## Al₂CS [Cm], ε_biaxial = -1.6%, strain plane (11-20) in the ordered-cell basis
DFT-PBEsol results
a-axis length: 5.854 Å
cell parameter along the b axis: 3.455 Å
unit cell dimension c: 5.930 Å

## TlIn₃N₄ [P3m1], aluminum substituting for indium (site 2 of 3), 1 of 12 replaced
DFT-PBEsol results
a-axis length: 3.540 Å
unit cell dimension c: 11.49 Å
average distance from the dopant site to its 4 nearest neighbors: 1.957 Å
relative change in volume per atom: -2.293 %

## CsBe₂BO₃F₂ [R32]
DFT-PBEsol results
a-axis length: 4.466 Å
unit cell dimension c: 21.18 Å
experiment: a = 4.457, c = 21.31 Å (293 K, diffraction)

## Ge3C [R3m]
DFT (r2SCAN) results
a-axis length: 3.634 Å
unit cell dimension c: 72.21 Å